Calculated properties

1. LiCoO2 [P6_3mc]: PBE0 calculated smallest valence-to-conduction band gap at the same k-point 4.954 eV
2. HfSiO4 [C2]: GGA-PBEsol calculated smallest valence-to-conduction band gap at the same k-point 4.596 eV
3. InB2N3 [Cmc21], +0.75% biaxial strain in the (100) plane: PBE0@PBE calculated smallest valence-to-conduction band gap at the same k-point 2.567 eV
4. AsI3 [R-3], at 4 GPa: B3PW91 calculated smallest valence-to-conduction band gap at the same k-point 2.948 eV
5. In3PAs2 [I-4m2]: mBJ calculated smallest valence-to-conduction band gap at the same k-point 0.651 eV; vs measured: In3PAs2 (alloy, F-43m): band gap 0.7 eV (0 K, transmission edge and photoluminescence)
6. W2Mo2S3Se5 [P3m1]: optB88-vdW calculated smallest valence-to-conduction band gap at the same k-point 1.170 eV
7. ScNbN2O [Cmmm], -1% uniaxial strain along [010]: HSEsol calculated smallest valence-to-conduction band gap at the same k-point 2.523 eV
8. InAlO3 [R3c]: SCAN calculated smallest valence-to-conduction band gap at the same k-point 3.018 eV
9. BiSeBr [Pnma]: LDA calculated smallest valence-to-conduction band gap at the same k-point 1.466 eV; vs measured: BiSeBr (Pnma): smallest direct gap 1.54 eV (film, room-temperature photoluminescence peak)
10. La5YO9 [P3m1], under biaxial strain of +1.5% in the (11-20) plane, other dimensions fixed: PBE0@PBE (remark: doubtful) calculated smallest valence-to-conduction band gap at the same k-point 6.572 eV
11. Ga2AlAs3 [Imm2], -0.8% uniaxial deformation along [010]: GGA-PBE calculated smallest valence-to-conduction band gap at the same k-point 0.660 eV
12. GaSc2AlN4 [I4/mmm], P = 6 GPa: HSE calculated smallest valence-to-conduction band gap at the same k-point 1.915 eV